Computed values

* CaZrGeO5 (No. 2): DFT-HSE06 computed energy gap 5.67 eV
* AcGaO3 (R-3c): DFT-r2SCAN computed energy gap 3.85 eV
* BaCaSn (Pnma): DFT-HSE06 computed energy gap 0.63 eV
* CsHPO3F (P-1): DFT-r2SCAN computed energy gap 6.10 eV
* Rb2LiMnH6 (P-3m1): DFT-HSE06 computed energy gap 2.85 eV
* RbTi3Bi5 (No. 191), non-spin-polarized: r2SCAN+rVV10 computed energy gap 0.00 eV
* YSbS4 (No. 2): r2SCAN+rVV10 computed energy gap 1.73 eV
* perovskite sodium antimonate (No. 62): DFT-HSE06 computed energy gap 3.02 eV; vs experimental value: NaSbO3 (ilmenite, R-3): band gap = 3.6 eV
* zircon-type ScVO4 (I41/amd): DFT-r2SCAN computed energy gap 3.02 eV; vs experimental value: optical gap = 3.49 eV (77 K, lowest band of the luminescence excitation spectrum)
* Cd2Sb2O7 (cadmium pyroantimonate) (No. 12): GW (G0W0@r2SCAN) computed energy gap 3.30 eV
* Ca2SBr2 (No. 164): DFT-HSE06 computed energy gap 4.65 eV
* In4SnO7 (Pmn21): DD-r2SCANH with spin-orbit coupling computed energy gap 3.06 eV
* LiMgAs (No. 129): DFT-HSE06 computed energy gap 1.89 eV
* T2-MgAl2C2: r2SCAN+rVV10 computed energy gap 2.10 eV
* beta-magnesium sulfate: DFT-HSE06 computed energy gap 7.93 eV
* SrMg2Bi2 (P-3m1): DFT-HSE06 computed energy gap 1.07 eV
* BaMo2O6(SeO3) (P21): DFT-HSE06 computed energy gap 4.66 eV
* SrZr(PO4)2 (No. 2): DFT-HSE06 computed energy gap 6.10 eV
* Ti3NbC (C2/m): DFT-r2SCAN computed energy gap 0.00 eV
* ZrP2O7 (zirconium pyrophosphate) (No. 58): G0W0 with spin-orbit coupling computed energy gap 7.69 eV
* Sn5S6 (No. 2): DFT-HSE06 computed energy gap 1.11 eV
* (SOF3)(PF6) (No. 62): HSE06+D3 computed energy gap 7.38 eV
* BiGaS3 (No. 11): DD-r2SCANH with spin-orbit coupling computed energy gap 2.08 eV
* Na2Mg(CO3)2 (No. 148): DFT-r2SCAN computed energy gap 5.28 eV
* PbB2Se4 (No. 97): HSE06+D3 computed energy gap 2.58 eV
* Pb9TiO11 (No. 75): r2SCAN+rVV10 computed energy gap 1.98 eV
* Ca2Al2Sn2O9 (Pbcn): DFT-HSE06 computed energy gap 4.90 eV
* Ca2Ta2O7 (Cmcm): TASK computed energy gap 3.99 eV
* Al2CS (R-3m): DFT-HSE06 computed energy gap 3.36 eV
* CuFeO3 (No. 148): HSEsol computed energy gap 1.78 eV
* AlPO4 (P21): DFT-HSE06 computed energy gap 7.44 eV; vs experimental value: AlPO4 (phase not stated): optical gap = 8.1 eV
* Na2H2P2O7·6H2O (No. 15): HSE06+D3 computed energy gap 7.29 eV